C54 titanium disilicide by SCAN (remark: doubtful: it includes the strain energy of another functional's geometry) => formation energy -0.52 eV/atom [lab value: formation enthalpy -42.9 kcal/mol (orthorhombic)]
Be3ZnSTe2Se (Cm, no. 8) by r2SCAN+rVV10 => electron effective mass 0.32 m_e
Mg6S3Te2Se (P31m, no. 157) by CHGNet 0.3.0 (machine-learned potential) => volume 27.1 Å³/atom
W2Mo (Fmmm), (010) surface, 8.9 Å film by GGA-PBEsol => mean distance to the nearest neighbour 2.662 Å, distance between the film's outermost nuclei 6.533 Å, shortest distance between two atoms 2.655 Å
ZnMn2Se4 (I41/amd, no. 141), neutral antisite Mn on the Zn sublattice, 28-atom host supercell by GGA-PBE => density of states within about 0.4 eV of the Fermi level 0.479 states/eV per atom, spin polarisation near the Fermi level 52.26 %, net spin moment of the cell 36.58 μB, largest spin moment on one atom 4.092 μB
CoNi2Si6 (P-3m1, no. 164), (11-20) surface, 7.5-Å-thick slab by GGA-PBE => calculated band gap 0.00 eV
Sn3GeSi8 (P1) by GFN1-xTB (tight binding) => highest zone-centre vibration of the computed cell 502.4 cm⁻¹, energy of mixing from GeSi2 and SnSi2 in the C2/m structure -43.48 meV/atom
MnP, (001) film, about 9 Å thick, with B for the outermost P by RPBE => calculated band gap 0.00 eV
NaLiGe2Si2N6 (Cm, no. 8), C at the N position (next to 2 Ge), 8.33% C-doped by PBE+D3 => net spin moment of the cell 1 μB, largest spin moment on one atom 0.726 μB
ScAlN2 (Cm, no. 8) by HSE => calculated band gap 1.66 eV
Ta2W2CN3 (Cmm2, no. 35), Nb at the W position, 1 of 8 replaced by DFT-LDA => substitution energy -1.91 eV
In4SeS3 (Pm, no. 6), Bi at the S position (site 1 of 3), 1 of 12 replaced by PET-MAD-S 1.6 (machine-learned potential) (remark: doubtful: it relaxed to a cell whose proportions differ from the given one's by over 8%) => substitution energy 2.41 eV
In5AlN6 (P31m, no. 157), (10-10) surface, 5.2-Å-thick slab by PW91 => calculated band gap 0.32 eV
3C-carborundum by GGA-PBE => formation energy -0.27 eV/atom [lab value: formation enthalpy -65 kJ/mol (β, 298.15 K)]
B2 nickel monoaluminide, (110) surface, 6.1-Å-thick slab by r²SCAN => density of states within about 0.2 eV of the Fermi level 0.478 states/eV per atom
PbSe (Cmcm), sheet, 2 layers by PBE0@PBE => electron affinity 2.95 eV [lab value: PbSe (Fm-3m): electron affinity 4.2 eV]
Zr2N (P42/mnm, no. 136), Sn at the Zr position, 1 of 16 replaced by GGA-PBEsol => density of states within about 0.4 eV of the Fermi level 0.515 states/eV per atom
YCl3 (yttrium(III) chloride) (C2/m, no. 12) by vdW-DF-cx => volume 30.2 Å³/atom [lab value: volume 31.05 Å³/atom (diffraction)]
HfFeGe (P-62m), (10-10) surface, 5.6 Å film by GGA-PBEsol => mean distance to the nearest neighbour 2.508 Å, distance between the film's outermost nuclei 4.411 Å, shortest distance between two atoms 2.384 Å
wurtzite cuprous iodide, (10-10) surface, 7.4-Å-thick slab by GGA-PBE => electron affinity 3.16 eV [lab value: CuI (F-43m): electron affinity 3 eV]
Si4C3Ge (Amm2, no. 38), In at the Si position (next to 4 C), 1 of 16 replaced by GGA-PBEsol => density of states within about 0.4 eV of the Fermi level 0.081 states/eV per atom
ZrSnSe4 (P2/m, no. 10) by DFT-LDA => density of states within about 0.2 eV of the Fermi level 0.261 states/eV per atom
FeTaO4 (iron orthotantalate) (C2/m, no. 12) by GGA-PBEsol => formation energy -2.27 eV/atom
Ag (elemental silver), film with its surfaces parallel to the (0001) planes, ~14 Å thick by WC => density of states within about 0.2 eV of the Fermi level 0.307 states/eV per atom